DFT results

crystal  symmetry  case  functional  remark  result  observed
InGaAs<sub>2</sub>(110)  Pmc2<sub>1</sub>  3.6 Å thick layer  HSE06  -  calculated smallest direct gap 2.332 eV  Ga0.5In0.5As (alloy, F-43m): band gap 0.72 eV (polycrystal, 300 K, direct, n = 5e16 to 2.5e18 cm-3, photoconductivity)
Sc8C2N3  C2/m  (110) surface, 16.6 Å film  r²SCAN  -  workfunction 3.19 eV  -
La<sub>2</sub>H<sub>2</sub>Cl<sub>3</sub>I  P3m1  -  vdW-DF-cx  -  calculated maximum gap around the Fermi energy 3.037 eV; calculated energy gap between occupied and unoccupied states 3.037 eV  -
Tl<sub>2</sub>FrCl<sub>3</sub>  I4/mmm  neutral Tl-on-Fr antisite (Tl<sub>Fr</sub>), 30-atom simulation cell, with respect to the elemental phases  SOGGA  -  formation enthalpy 1.74 eV  -
Sn<sub>2</sub>Y<sub>2</sub>La<sub>2</sub>O  I4/mmm  neutral O interstitial (O<sub>i</sub>), 35-atom simulation cell, with respect to the elemental phases  MACE-MPA-0 (machine-learned potential)  -  formation enthalpy -4.91 eV  -
TcCa<sub>2</sub>LiH<sub>6</sub>  Fm-3m  neutral interstitial O atom (O<sub>i</sub>), 40-atom simulation cell, with respect to the elemental phases  LDA  doubtful: it includes the strain energy of another functional's geometry  formation enthalpy -3.94 eV  -
AlRu<sub>2</sub>BiO<sub>6</sub>  R3  -  r²SCAN  -  density of states within about 0.4 eV of the Fermi energy 0.379 states/eV per atom; spin polarization near E<sub>F</sub> -87.05 %; max. atomic spin moment m<sub>s</sub> 0.813 μB  -
CdNa<sub>2</sub>Br<sub>4</sub>  Cmmm  neutral Cd interstitial (Cd<sub>i</sub>), 28-atom supercell  HISS+SOC  -  calculated maximum gap around the Fermi energy 2.932 eV; calculated energy gap between occupied and unoccupied states 1.583 eV  -
Bi<sub>4</sub>SnCd<sub>3</sub>Cu<sub>4</sub>  P-43m  -  MACE-MPA-0 (machine-learned potential)  -  polycrystalline shear modulus in the Voigt-Reuss-Hill approximation 14.44 GPa; Hill-averaged Young's modulus 39.75 GPa; highest zone-center phonon frequency of the computed cell 116.2 1/cm; enthalpy of mixing ΔH<sub>mix</sub> from the F-43m end members CuSnBi and CuCdBi -1.374 meV/atom; Poisson's ratio from the Hill-averaged bulk and shear moduli 0.376; longitudinal acoustic velocity (polycrystalline average) 2.844 km s⁻¹  -
Ta<sub>2</sub>PtS<sub>6</sub>  C2/m  -  BEEF-vdW  -  density of states within about 0.4 eV of the Fermi energy 0.119 states/eV per atom  -
MoTi<sub>2</sub>C<sub>2</sub>Si  P-6m2  neutral Ti vacancy (V<sub>Ti</sub>) (3-fold site), 48-atom supercell  r²SCAN  -  mean radial displacement of the defect's first coordination shell (positive outward) 0.057 Å; maximum atomic displacement in the host lattice 0.129 Å  -
Fe<sub>3</sub>Te<sub>4</sub>  R-3  P-for-Te substitution (P<sub>Te</sub>) (3-fold site), 1 in every 16 substituted  GAM  -  density of states within about 0.4 eV of the Fermi energy 0.818 states/eV per atom; spin polarization near E<sub>F</sub> -22.68 %; total spin moment m<sub>s</sub> of the cell 28.69 μB; max. atomic spin moment m<sub>s</sub> 2.661 μB  -
Cd<sub>5</sub>S<sub>3</sub>SeTe(100)  Imm2  6.4 Å thick layer  r²SCAN  -  calculated E<sub>g</sub> 1.53 eV  -
Ga<sub>3</sub>AlIn<sub>3</sub>P<sub>2</sub>As<sub>5</sub>  Cm  -  r²SCAN  -  ΔE<sub>f</sub> -0.44 eV per atom  -
Cu<sub>5</sub>ZrSc<sub>4</sub>  P4/mmm  neutral Zr-on-Sc antisite (Zr<sub>Sc</sub>) (site 1 of 2), 40-atom simulation cell, with respect to the elemental phases  r²SCAN  -  formation enthalpy 0.21 eV  -
Co8Al  I4/mmm  -  r²SCAN  -  net magnetization 1.54 μB/atom  -
Zn<sub>2</sub>La<sub>3</sub>Sr(101)  P4/mmm  7.2 Å thick layer  HSE06  doubtful: it includes the strain energy of another functional's geometry  surface energy per unit area 0.79 J/m^2  -
W<sub>2</sub>InCuO<sub>8</sub>  P2  neutral W interstitial (W<sub>i</sub>), 24-atom simulation cell, with respect to the elemental phases  r²SCAN  -  formation enthalpy 3.93 eV  -
Ti2TaNi  P4/mmm  (110) surface, 4.2 Å film  SOGGA  -  workfunction 4.22 eV  -
GaGeSb  P-3m1  neutral Sb vacancy, 24-atom cell  rVV10  -  density of states within about 0.4 eV of the Fermi energy 0.171 states/eV per atom  -
Ba<sub>3</sub>SiO<sub>5</sub>  I4/mcm  Fe-for-Si substitution (Fe<sub>Si</sub>), 1 in every 4 substituted  vdW-DF-cx  doubtful: it includes the strain energy of another functional's geometry  ΔE<sub>sub</sub> 5.61 eV  -
Bi<sub>2</sub>InCu<sub>2</sub>Se<sub>2</sub>O<sub>4</sub>  I4/mmm  Ge-for-In substitution (Ge<sub>In</sub>), 1 in every 4 substituted  HSE06  -  density of states within about 0.4 eV of the Fermi energy 0.174 states/eV per atom  -
Sr<sub>5</sub>S<sub>4</sub>Se(100)  C2/m  12.3 Å thick layer  HSEsol  -  CBM depth below vacuum 2.34 eV  -
CsBC<sub>2</sub>F<sub>8</sub>(010)  P2<sub>1</sub>/m  3.8 Å thick layer  r²SCAN  -  valence band maximum below the vacuum level 7.51 eV  -
AlHf<sub>3</sub>N  Cmcm  -  r²SCAN  -  lattice parameter a 3.307 Å; b-axis lattice constant 11.35 Å; c 8.852 Å  -
La4Se3S5  P1  -  PBEsol  -  ΔE<sub>f</sub> -1.88 eV per atom  -
InBi<sub>3</sub>S<sub>6</sub>  Cmc2<sub>1</sub>  -  DD-RSH-CAM  -  calculated maximum gap around the Fermi energy 2.143 eV; calculated energy gap between occupied and unoccupied states 2.143 eV  -
VTiSrO<sub>5</sub>  C2/c  Ba-for-Sr substitution (Ba<sub>Sr</sub>), 1 in every 4 substituted  r²SCAN  doubtful: the cells may differ in a second way, such as a distortion that only some of them made, so their differences needn't come from the stated change  density of states within about 0.4 eV of the Fermi energy 0.182 states/eV per atom; spin polarization near E<sub>F</sub> 92.73 %; max. atomic spin moment m<sub>s</sub> 1.028 μB  -
Ga<sub>3</sub>InPAs<sub>3</sub>  Amm2  Al-for-Ga substitution (Al<sub>Ga</sub>) (next to 2 As and 2 P), 1 in every 12 substituted  HSE06  -  calculated maximum gap around the Fermi energy 0.973 eV; calculated energy gap between occupied and unoccupied states 0.973 eV  -
Cr<sub>2</sub>Se<sub>3</sub>  P-31c  -  HISS  -  max. atomic spin moment m<sub>s</sub> 3.227 μB  Cr2Se3 (R-3): ordered moment 2.6 μB (for Cr, 6.5 K, quoted from the magnetic structure study of Adachi et al.)
InPd<sub>2</sub>Pu<sub>2</sub>  P4/mbm  -  SOGGA  not the ground state; doubtful: it includes the strain energy of another functional's geometry  ΔE<sub>f</sub> -0.48 eV per atom  -
Ba2CaReO6  I4/m  Ta substituting for Re, 1 in 4  HSE06  -  density of states within about 0.4 eV of the Fermi energy 0.285 states/eV per atom  -